RuHfPb$_2$O$_6$ (I4mm, tetragonal), constrained to the Pb$_2$HfZrO$_6$ lattice by PBEsol => electronic density of states near the Fermi level (within about 0.2 eV) 0.326 states/eV per atom, spin polarization P close to the Fermi level -96.59 %, largest local spin magnetic moment μ$_{spin}$ 1.353 μB
AlGa$_3$N$_4$ (P3m1, trigonal), +2% equibiaxial strain in (0001) by PET-MAD-S 1.6 (machine-learned potential) => lowest optical phonon frequency at Γ (imaginary shown as negative) 112.0 cm^-1
fcc nickel by PBE => net magnetic moment μ 0.66 μ_B/atom [observed: saturation moment per atom = 0.6 μB (bulk value)]
InGaPAs (R3m), +0.5% biaxial strain in the (0001) plane by GFN1-xTB (tight binding) (remark: without LO-TO splitting) => highest phonon wavenumber at q = 0 (without LO–TO splitting) 319 cm^-1
B2 ruthenium aluminide (Pm-3m, cubic), -3% equibiaxial strain in (001) by r2SCAN => calculated band gap 0.00 eV [observed: unstrained RuAl (Pm-3m): band gap = 0 eV (metallic, no gap)]
CuPtAg (P3m1, trigonal) by PET-OMat-S (machine-learned potential) => stiffness matrix element C44 38.18 GPa, Voigt-Reuss-Hill Poisson ratio ν$_{VRH}$ 0.341, longitudinal sound velocity v$_l$ (polycrystalline) 4.061 km/s, polycrystalline transverse sound velocity 1.992 km/s, Debye temperature (elastic) 269.9 K
MoTaSe$_2$Te$_2$ (P-6m2, hexagonal) by PBE+D3(BJ) => electronic density of states near the Fermi level (within about 0.2 eV) 0.842 states/eV per atom, stiffness matrix element C11 48.47 GPa, stiffness matrix element C12 64.44 GPa, stiffness matrix element C13 30.44 GPa, stiffness matrix element C33 58.33 GPa, stiffness matrix element C44 23.63 GPa
Ga$_3$InPAs$_3$ (Pmm2, orthorhombic), +1.5% [010] uniaxial strain by PET-OMAD-S (machine-learned potential) => V/N 23.5 Å³/atom